Simulation summary

When GeC (germanium carbide) in Pnnm, orthorhombic is calculated with GGA-PBEsol, the mass density is 5.750 g/cm3, the average nearest-neighbor distance ⟨d$_{NN}$⟩ is 1.771 Å, the unit-cell edge length a is 5.335 Å, the unit-cell parameter b is 5.688 Å, the lattice constant c is 3.222 Å and the mean Ge-site bond distance (CN = 3) is 2.012 Å.
We ran GGA-PBE on PdPt$_{2}$Ni in Pmmm, orthorhombic and found that its mass density is 15.93 g/cm3, its average nearest-neighbor distance ⟨d$_{NN}$⟩ is 2.686 Å, its unit-cell edge length a is 2.748 Å, its unit-cell parameter b is 3.808 Å, its lattice constant c is 5.534 Å and its mean Pd-site bond distance (CN = 12) is 2.756 Å.
When CdCaF$_{4}$ in Cmmm, orthorhombic is calculated with GGA-PBEsol, the mass density is 4.094 g/cm3, the average nearest-neighbor distance ⟨d$_{NN}$⟩ is 2.226 Å, the unit-cell edge length a is 7.207 Å, the unit-cell parameter b is 7.284 Å, the lattice constant c is 3.531 Å and the mean Ca-site bond distance (CN = 6) is 2.250 Å.
When AlRu (Pm-3m) is measured, the density is 7.95 g/cm³ (B2) and a = 2.992 Å (quoted from Fleischer et al.). When B2 AlRu in Pm-3m is calculated with GGA-PBE, the mass density is 7.850 g/cm3, the average nearest-neighbor distance ⟨d$_{NN}$⟩ is 2.601 Å, the unit-cell edge length a is 3.003 Å and the mean Al-site bond distance (CN = 8) is 2.601 Å.
When ordered ZrSb$_{1.25}$P$_{0.75}$ in Pm, monoclinic is calculated with DFT-LDA, the mass density is 7.106 g/cm3, the average nearest-neighbor distance ⟨d$_{NN}$⟩ is 2.771 Å, the unit-cell edge length a is 6.982 Å, the unit-cell parameter b is 3.723 Å, the lattice constant c is 9.598 Å and the conventional unit-cell parameter β is 92.35 °.
We ran GGA-PBEsol on Re$_{3}$Ir$_{5}$ in Pmm2, orthorhombic and found that its mass density is 22.22 g/cm3, its average nearest-neighbor distance ⟨d$_{NN}$⟩ is 2.684 Å, its unit-cell edge length a is 2.734 Å, its unit-cell parameter b is 4.356 Å, its lattice constant c is 9.535 Å and its mean Ir-site bond distance (CN = 12) is 2.719 Å.
When B2 ZrPd in Pm-3m is calculated with GGA-PBE, the mass density is 8.720 g/cm3, the average nearest-neighbor distance ⟨d$_{NN}$⟩ is 2.902 Å, the unit-cell edge length a is 3.351 Å and the mean Pd-site bond distance (CN = 8) is 2.902 Å.
When L12 AuPd3 in Pm-3m is calculated with GGA-PBEsol, the mass density is 14.18 g/cm3, the average nearest-neighbor distance ⟨d$_{NN}$⟩ is 2.775 Å, the unit-cell edge length a is 3.925 Å and the mean Pd-site bond distance (CN = 12) is 2.775 Å.
We ran GGA-PBEsol on ordered Al$_{0.5}$Ga$_{0.5}$Sb in P3m1, trigonal and found that its mass density is 4.881 g/cm3, its average nearest-neighbor distance ⟨d$_{NN}$⟩ is 2.655 Å, its unit-cell edge length a is 4.329 Å, its lattice constant c is 7.131 Å and its mean Sb-site bond distance (CN = 4) is 2.659 Å.
We ran GGA-PBE on CoPt3Si8 in Cmmm and found that its mass density is 7.810 g/cm3, its average nearest-neighbor distance ⟨d$_{NN}$⟩ is 2.397 Å, its unit-cell edge length a is 8.063 Å, its unit-cell parameter b is 11.49 Å, its lattice constant c is 3.988 Å and its mean Pt-site bond distance (CN = 8) is 2.504 Å.
When ordered Ta$_{0.5}$Nb$_{0.5}$N in P$\bar{6}$m2, hexagonal (P$\bar{6}$m2 site ordering, fraction of unlike pairs = 62%) is calculated with GGA-PBEsol, the mass density is 11.77 g/cm3, the average nearest-neighbor distance ⟨d$_{NN}$⟩ is 2.215 Å, the unit-cell edge length a is 5.860 Å and the lattice constant c is 5.730 Å.
We ran GGA-PBEsol on PtCuAl$_{3}$ in I4mm, tetragonal and found that its mass density is 7.936 g/cm3, its average nearest-neighbor distance ⟨d$_{NN}$⟩ is 2.623 Å, its unit-cell edge length a is 2.813 Å, its lattice constant c is 17.96 Å and its mean Pt-site bond distance (CN = 13) is 2.775 Å.
In experiments on FeNi (tetrataenite, P4/mmm), the density is 8.28 g/cm³. We ran GGA-PBE on FeNi in P-6m2 and found that its mass density is 8.369 g/cm3, its average nearest-neighbor distance ⟨d$_{NN}$⟩ is 2.519 Å, its unit-cell edge length a is 2.519 Å, its lattice constant c is 4.136 Å and its mean Ni-site bond distance (CN = 12) is 2.524 Å.
Experiment gives CaSiO3 (phase not stated) a density of 2.92 g/cm³. When CaSiO3 in R-3c is calculated with GGA-PBE, the mass density is 4.103 g/cm3, the average nearest-neighbor distance ⟨d$_{NN}$⟩ is 1.929 Å, the unit-cell edge length a is 5.111 Å, the lattice constant c is 12.47 Å and the mean Ca-site bond distance (CN = 6) is 2.476 Å.
We ran GGA-PBE on Rb2CdSnBr6 in P4/mmm and found that its mass density is 3.888 g/cm3, its average nearest-neighbor distance ⟨d$_{NN}$⟩ is 3.030 Å, its unit-cell edge length a is 5.757 Å, its lattice constant c is 11.36 Å and its mean Cd-site bond distance (CN = 6) is 2.824 Å.
Experimentally, TiAu (Pm-3m) has a = 3.254 Å (diffraction). When B2 TiAu in Pm$\bar{3}$m, cubic is calculated with GGA-PBE, the mass density is 11.73 g/cm3, the average nearest-neighbor distance ⟨d$_{NN}$⟩ is 2.824 Å, the unit-cell edge length a is 3.261 Å and the mean Au-site bond distance (CN = 8) is 2.824 Å.
When NbBiO5 in Cc is calculated with GGA-PBE, the mass density is 6.784 g/cm3, the average nearest-neighbor distance ⟨d$_{NN}$⟩ is 1.969 Å, the unit-cell edge length a is 13.46 Å, the unit-cell parameter b is 5.034 Å, the lattice constant c is 5.663 Å and the conventional unit-cell parameter β is 103.0 °.
In experiments on SiC (F-43m), the density is 3.18 g/cm³ (β, 298 K, whisker) and a = 4.36 Å (3C, 300 K). When 3C-silicon carbide in F$\bar{4}$3m, cubic is calculated with PBE+D3(BJ), the mass density is 3.238 g/cm3, the average nearest-neighbor distance ⟨d$_{NN}$⟩ is 1.883 Å, the unit-cell edge length a is 4.349 Å and the min. NN distance for Si is 1.883 Å.
When PbAl$_{2}$ZrO$_{6}$ in P4/mmm, tetragonal is calculated with GGA-PBEsol, the mass density is 7.369 g/cm3, the average nearest-neighbor distance ⟨d$_{NN}$⟩ is 1.983 Å, the unit-cell edge length a is 3.684 Å, the lattice constant c is 7.443 Å and the mean Pb-site bond distance (CN = 12) is 2.744 Å.
We ran GGA-PBE on L12 Mg3In in Pm-3m and found that its mass density is 3.410 g/cm3, its average nearest-neighbor distance ⟨d$_{NN}$⟩ is 3.185 Å, its unit-cell edge length a is 4.505 Å and its mean Mg-site bond distance (CN = 12) is 3.185 Å.
When Sb$_{2}$AsPO$_{8}$ in C2, monoclinic is calculated with GGA-PBE, the mass density is 4.038 g/cm3, the average nearest-neighbor distance ⟨d$_{NN}$⟩ is 1.718 Å, the unit-cell edge length a is 8.097 Å, the unit-cell parameter b is 5.879 Å, the lattice constant c is 8.287 Å and the conventional unit-cell parameter β is 95.52 °.
When cubic potassium tin iodide is calculated with r²SCAN, the mass density is 3.762 g/cm3, the average nearest-neighbor distance ⟨d$_{NN}$⟩ is 3.354 Å, the unit-cell edge length a is 6.195 Å and the mean Sn-site bond distance (CN = 6) is 3.097 Å.
In the lab, NiO (fcc, Fm-3m) shows a density of 6.72 g/cm³. When NiO (nickel oxide) in P4$_{2}$/mnm, tetragonal is calculated with GGA-PBEsol, the mass density is 5.734 g/cm3, the average nearest-neighbor distance ⟨d$_{NN}$⟩ is 1.874 Å, the unit-cell edge length a is 5.528 Å, the lattice constant c is 2.831 Å and the mean Ni-site bond distance (CN = 4) is 1.894 Å.
When TaNb6P7 in R-3m is calculated with GGA-PBE, the mass density is 6.953 g/cm3, the average nearest-neighbor distance ⟨d$_{NN}$⟩ is 2.529 Å, the unit-cell edge length a is 3.587 Å, the lattice constant c is 61.43 Å and the mean P-site bond distance (CN = 6) is 2.535 Å.
When Hf$_{2}$SnO$_{6}$ in Immm, orthorhombic is calculated with r²SCAN, the mass density is 9.822 g/cm3, the average nearest-neighbor distance ⟨d$_{NN}$⟩ is 2.176 Å, the unit-cell edge length a is 3.539 Å, the unit-cell parameter b is 5.052 Å, the lattice constant c is 10.81 Å and the mean Sn-site bond distance (CN = 8) is 2.190 Å.
We ran GGA-PBEsol on Ga$_{3}$BSb$_{4}$ in P3m1, trigonal and found that its mass density is 5.727 g/cm3, its average nearest-neighbor distance ⟨d$_{NN}$⟩ is 2.499 Å, its unit-cell edge length a is 4.141 Å, its lattice constant c is 13.81 Å and its mean B-site bond distance (CN = 4) is 2.437 Å.
When Sc3B5N8 in Pmm2 is calculated with rev-vdW-DF2, the mass density is 3.150 g/cm3, the average nearest-neighbor distance ⟨d$_{NN}$⟩ is 1.554 Å, the unit-cell edge length a is 5.152 Å, the unit-cell parameter b is 5.423 Å, the lattice constant c is 5.680 Å and the mean Sc-site bond distance (CN = 3) is 2.030 Å.
Measurements on unstrained Cr3Si (A15, Pm-3n) find a density of 6.52 g/cm³ (pycnometric). When Cr3Si in Fm-3m (+2% biaxial strain in the (110) plane) is calculated with GGA-PBEsol (remark: doubtful), the mass density is 6.610 g/cm3, the average nearest-neighbor distance ⟨d$_{NN}$⟩ is 2.437 Å, the shortest Cr–X distance (X in the first shell) is 2.435 Å, the distance from Cr to its farthest first-shell neighbor is 2.501 Å and the lattice strain perpendicular to the (110) planes is -1.477 %.
When AlW$_{3}$ in R$\bar{3}$m, rhombohedral is calculated with GGA-PBEsol, the mass density is 15.61 g/cm3, the average nearest-neighbor distance ⟨d$_{NN}$⟩ is 2.711 Å, the unit-cell edge length a is 8.849 Å, the lattice constant c is 2.723 Å and the mean W-site bond distance (CN = 8) is 2.714 Å.
We ran r²SCAN+D3(BJ) on SnPtSe$_{4}$ in P2/m, monoclinic and found that its mass density is 7.369 g/cm3, its average nearest-neighbor distance ⟨d$_{NN}$⟩ is 2.552 Å, its unit-cell edge length a is 5.759 Å, its unit-cell parameter b is 3.781 Å, its lattice constant c is 6.518 Å and its conventional unit-cell parameter β is 91.20 °.
We ran GGA-PBE on ordered RbCl$_{0.5}$Br$_{0.5}$ in P4/mmm, tetragonal and found that its mass density is 3.448 g/cm3, its average nearest-neighbor distance ⟨d$_{NN}$⟩ is 3.531 Å, its unit-cell edge length a is 4.099 Å, its lattice constant c is 8.206 Å and its mean Rb-site bond distance (CN = 14) is 3.787 Å.
When ordered Hg$_{0.5}$Mg$_{0.5}$Se$_{0.5}$Te$_{0.5}$ in R3m, rhombohedral is calculated with GGA-PBEsol, the mass density is 7.345 g/cm3, the average nearest-neighbor distance ⟨d$_{NN}$⟩ is 2.829 Å, the unit-cell edge length a is 4.076 Å, the lattice constant c is 20.34 Å and the mean Mg-site bond distance (CN = 6) is 2.863 Å.